Ge1 O8 Si2 Sn1 (space group C2, no. 5), -3% biaxial strain in the (001) plane by DFT (PBE) → atomic volume 15 Å³/atom
In2GeSiO7 (space group C2/m), C2/m order with 0% unlike pairs by revPBE → atomic volume 13 Å³/atom
YNbO4 (yttrium niobate) (space group I-4m2, no. 119) by DFT (PBE) → atomic volume 15 Å³/atom [lab value: YNbO4 (C2/c): volume = 12.36 Å³/atom (diffraction)]
Bi2 Cu3 In3 N2 (space group P4mm, no. 99) by PET-OMat-S (machine-learned potential) → atomic volume 20 Å³/atom
Nb2O5 (space group Pbam) by DFT (PBEsol) → atomic volume 17 Å³/atom [lab value: Nb2O5 (C2/c): volume = 11.91 Å³/atom (diffraction)]
Fe6 Ta7 (space group R-3m, no. 166), +0.8% biaxial strain in the (0001) plane by EAM (force field) → atomic volume 15 Å³/atom
In1 N4 Sc1 Y2 (space group P2/m, no. 10) by rSCAN → atomic volume 13 Å³/atom
Ga1 In1 N8 Sc2 Y4 (space group Cm, no. 8), -3.6% biaxial strain in the (001) plane by DFT (PBEsol) → atomic volume 12 Å³/atom